We ran HSE06 on a (001) thin film of SnO2 (approx. thickness 8 Å, Si instead of the outermost Sn) and found that its theoretical smallest direct gap is 2.055 eV.
We ran PBE on a neutral Al antisite on the P site (site 3 of 3) in orthorhombic ordered Ga0.25Al0.75P0.75As0.25 in #25 (supercell size: 32 atoms) (remark: doubtful: the moment doesn't fit the electron count, so bands are partly filled on this k-mesh) and found that its net spin moment of the cell is 1.256 μB and its largest spin moment on one atom is 0.103 μB.
We ran PBEsol on substitutional B on the O site in spinel LiTi2O4 (doped with 6.25% boron) and found that its lattice constant a is 8.414 Å, its mean distance from the doped site to its 4 nearest neighbours is 2.059 Å and its change in volume per atom is 1.994 %.
When the (11-20) surface of Cd2ZnTe3 in P3m1 (6.7 Å film) is calculated with HSE06, the theoretical band gap is 2.33 eV.
When a neutral native Co interstitial in orthorhombic IrCoNiSi6 in #44 (36-atom cell, chemical potentials of the pure elements) is calculated with r²SCAN (remark: doubtful: it includes the strain energy of another functional's geometry), the defect formation energy is 0.33 eV.
When a sheet of In6Se5S in Cm (1 layer) is calculated with SevenNet-l3i5+D3(BJ) (machine-learned potential), the cleavage energy is 0.27 J/m2.
When triclinic B4N2AsP in #1 is calculated with r2SCAN+D3(BJ), the density of states within about 0.4 eV of the Fermi level is 0.111 states/eV per atom and the energy of mixing from B2NP and B2NAs in the Cm structure is 6.357 meV/atom.
We ran PET-OMat-S (machine-learned potential) on the (001) surface of θ-Al2O3 in C2/m (22.0 Å film) and found that its surface energy is 1.46 J/m2. In experiments on Al2O3 (phase not stated), the mean surface energy is 0.9 J/m².
When a sheet of NaNbCl6 in P21/c (1 layer) is calculated with MACE-MPA-0+D3(BJ) (machine-learned potential), the cleavage energy is 0.27 J/m2.
When Ti3Co4Al5 in Pm is calculated with PBEsol, the energy of formation is -0.38 eV/atom.
We ran rVV10 on a neutral single vacancy (site 2 of 2) in rhombohedral C in #166 (36-atom cell, chemical potentials of the pure elements) and found that its defect formation energy is 7.66 eV.
When a neutral native Ta interstitial in orthorhombic Ta2Se5 in #55 (Se-rich environment, 28 atoms per supercell) is calculated with PBEsol, the defect formation energy is 1.95 eV.
When monoclinic Ga6Sb4AsP in #8 is calculated with PBEsol, the volume is 25.9 Å³/atom.
When ZrTi2C3 in Immm is calculated with PBE, the density is 5.511 g/cm³, the mean distance to the nearest neighbour is 2.198 Å, the lattice constant a is 3.162 Å, the lattice constant b is 4.487 Å, the lattice constant c is 9.473 Å and the mean distance from Zr to its 6 nearest neighbours is 2.275 Å.
We ran PBE on substitutional Ag on the Ge site in alpha-PbO2-type GeO2 (1 of 8 replaced) and found that its net spin moment of the cell is 0.999 μB and its largest spin moment on one atom is 0.341 μB.
When hexagonal CsCdBr3 in #194 is calculated with r²SCAN, the volume is 35.2 Å³/atom. When CsCdBr3 (P63mc) is measured, the volume is 34.87 Å³/atom (293 K, diffraction).
We ran PBE on tetragonal ordered Ga0.2Al0.8As in #82 and found that its hole mass (harmonic mean over directions) is 0.207 m_e.
When substitutional In on the Ge site (site 6 of 6) in monoclinic ordered Sn0.4Ge0.6 in #8 (1 of 18 replaced) is calculated with LDA, the density of states within about 0.4 eV of the Fermi level is 0.133 states/eV per atom.
We ran r²SCAN on the (110) surface of Ca3CdO4 in P4/mmm (4.8 Å film) and found that its ionization energy is 4.21 eV.
We ran MACE-MPA-0+D3(BJ) (machine-learned potential) on substitutional Si on the P site in monoclinic SbPO4 in #11 (1 of 4 replaced) and found that its substitution energy is -0.03 eV.
We ran PBE on orthorhombic ordered Mg3Sb0.5P0.5As in #42 (remark: doubtful: it includes the strain energy of another functional's geometry) and found that its energy of mixing from Mg3PAs and Mg3SbAs in the Pm structure is -3.085 meV/atom.
When tetragonal ordered Hf0.5Zr0.5GeO4 in #82 is calculated with HSE06@PBE, the theoretical widest gap near the Fermi level is 6.246 eV and the theoretical gap between filled and empty levels is 6.246 eV.
When a (001)-oriented rock salt LaP surface (slab thickness = 18.1 Å) is calculated with PBEsol (remark: doubtful), the density of states within about 0.2 eV of the Fermi level is 0.069 states/eV per atom.
When a (11-20)-oriented hexagonal TaSiC2 surface in #186 (slab thickness = 6.4 Å) is calculated with PBEsol, the work function is 4.02 eV.
When Hg2ZnTeS2 in Imm2 is calculated with PBE, the bulk modulus is 48 GPa.
When CuAu-ordered GaAs0.5P0.5 is calculated with SCAN, the volume is 21.4 Å³/atom.
When LiInSe2 in R3m is calculated with LDA, the theoretical band gap is 0.00 eV. Experimentally, LiInSe2 (Pna21) has a band gap of 2.83 eV (298 K).
When monoclinic ZrSn2GeSi2N8 in #6 is calculated with HSE06@PBE, the theoretical band gap is 2.55 eV.
When a two-dimensional structure of trigonal WSSe in #164 (3-layer slab) is calculated with HSE06 (remark: doubtful), the ionization energy is 5.56 eV.
When monoclinic InGa5P3As3 in #8 is calculated with PET-OMAD-S (machine-learned potential), the energy of formation is -0.31 eV/atom.
We ran SCAN on substitutional Ta on the Zr site in cubic Zr4Co7Ge6 in #229 (1 of 8 replaced) and found that its density of states within about 0.4 eV of the Fermi level is 0.512 states/eV per atom.
When monoclinic ordered PtPd3Si0.5Ge3.5 in #8 is calculated with PET-OMat-S (machine-learned potential), the bulk modulus is 129 GPa.